Computed values

- Sc2ZnAl3(10-10) surface (P63/mmc, #194), thickness t = 13.8 Å: HSE work function 3.62 eV
- Mg10LaPd2 (P-1, #2), neutral H interstitial (H_{i}), pure-element reservoirs, 26-atom supercell: HSE (remark: doubtful: it includes the strain energy of another functional's geometry) formation energy -0.22 eV
- Sc2RuIr (Fm-3m, #225): LDA (remark: doubtful: it includes the strain energy of another functional's geometry) formation energy -0.82 eV per atom
- Ni8Sb(001) surface (I4/mmm, #139), thickness t = 3.6 Å: MVS work function 4.74 eV
- Zr2Si (I4/mmm), (100) surface, 3.9 Å film: SG4 calculated band gap 0.00 eV; vs observed: bulk Zr2Si (tetragonal, I4/mcm): band gap = 0 eV (metallic, no gap)
- B2 PdCu (Pm-3m, #221): r2SCAN+SOC density of states within about 0.4 eV of the Fermi level 1.012 states/eV per atom
- Mg5HfAu6 (P-1, #2), neutral Mg vacancy (VMg) (site 3 of 3), cell size N_atoms = 24: BEEF-vdW density of states within about 0.4 eV of the Fermi level 0.408 states/eV per atom
- MnRu2As (P4/mmm, #123), neutral As vacancy (VAs), cell size N_atoms = 32: r²SCAN mean outward shift of the defect site's first shell of neighbours 0.100 Å, largest shift of a host atom 0.192 Å
- ZnSe (zinc monoselenide), Ge substitutional on Se (GeSe), 1 in every 16 substituted: r²SCAN net spin moment of the cell 2 μB, largest spin moment on one atom 0.469 μB
- Ga2Al6As5Sb3 (Cm, #8), neutral Sb vacancy (VSb) (site 1 of 3), cell size N_atoms = 48: TM largest spin moment on one atom 0.049 μB
- 1T-vanadium(IV) selenide, Te substitutional on Se (Te_{Se}), 1 in every 18 substituted: TM (remark: doubtful: it includes the strain energy of another functional's geometry) substitution energy 0.61 eV
- double perovskite Cs2NaSbCl6 (Fm-3m, #225), neutral Li interstitial (Li_{i}), cell size N_atoms = 30: TASK net spin moment of the cell 1.008 μB, largest spin moment on one atom 0.427 μB
- SrCrMn2F8 (Cmmm): r²SCAN (remark: not the ground state) magnetic moment 1.17 μB per atom
- RhTeCl (C2/m), sheet, 2 layers: HSE06+D3(BJ) electron effective mass 0.44 electron masses
- Ba2MgAu6Al (R-3m), Eu substituting for Ba, 1 in 6: r²SCAN (remark: doubtful: it includes the strain energy of another functional's geometry) substitution energy 0.46 eV
- HfZr2N(100) surface (Cmc21, #36), thickness t = 6.4 Å: rev-vdW-DF2 (remark: doubtful: it includes the strain energy of another functional's geometry) surface energy 2.30 J/m²
- Y2Pt2Ga (P4/mbm, #127): GGA-PBEsol formation energy -1.02 eV per atom
- SrCa3Zn (Cm), (010) surface, 8.2 Å film: HSE12s density of states within about 0.2 eV of the Fermi level 1.086 states/eV per atom
- Li8PtO6 (R-3, #148), N substitutional on O (NO), with 16.7% nitrogen: BLYP net spin moment of the cell 1 μB, largest spin moment on one atom 0.498 μB
- Bi2InS4Cl (C2/m, #12), Pb substitutional on Bi (PbBi), 1 in every 6 substituted: r2SCAN+rVV10 net spin moment of the cell 0.926 μB, largest spin moment on one atom 0.143 μB
- Ta2V3Co (R-3m), neutral Co-on-V antisite, 24-atom cell, from the pure elements: GGA-PBEsol formation energy -0.27 eV
- VCo3Si5 (I-4m2), Pt substituting for Co (next to 8 Si), 1 in 12: HSEsol+SOC density of states within about 0.4 eV of the Fermi level 0.233 states/eV per atom
- NbMo3S3Se5 (Cm, #8), Te substitutional on Se (TeSe) (site 3 of 5), 1 in every 10 substituted: HSE06+D3(BJ) substitution energy 0.66 eV
- CuPN2 (I-42d): r²SCAN lattice constant a 4.461 Å, lattice constant c 7.692 Å; vs observed: a = 4.503, c = 7.616 Å (powder X-ray diffraction)
- Cd3Zn2S3Se2(100) surface (Imm2, #44), thickness t = 8.1 Å: HSE calculated smallest direct gap 2.503 eV
- Sr2OBr2 (Ibam), F substituting for O, 1 in 6: SG4 calculated widest gap near the Fermi level 3.220 eV, calculated gap between filled and empty levels 0.000 eV
- CaPS3 (P21/c, #14), Ge substitutional on P (GeP), 1 in every 8 substituted: SOGGA net spin moment of the cell 0.999 μB, largest spin moment on one atom 0.091 μB
- HfTaGe(001) surface (P4/nmm, #129), thickness t = 7.4 Å: PET-OMat-S (machine-learned potential) surface energy 1.68 J/m²
- YAl3N4 (Pm-3m, #221): LDA (remark: doubtful: it includes the strain energy of another functional's geometry) energy of mixing from YN and AlN in the Fm-3m structure 472.0 meV/atom
- Sc2RuZn2 (I4/mmm, #139): HSE (remark: doubtful) density of states within about 0.2 eV of the Fermi level 0.242 states/eV per atom
- CoSnF6(10-10) surface (R-3, #148), thickness t = 4.5 Å: HSE12 magnetic moment 0.38 μB per atom
- Ba2Si (dibarium silicide) (Pnma, #62): GGA-PBEsol volume 36.2 Å³ per atom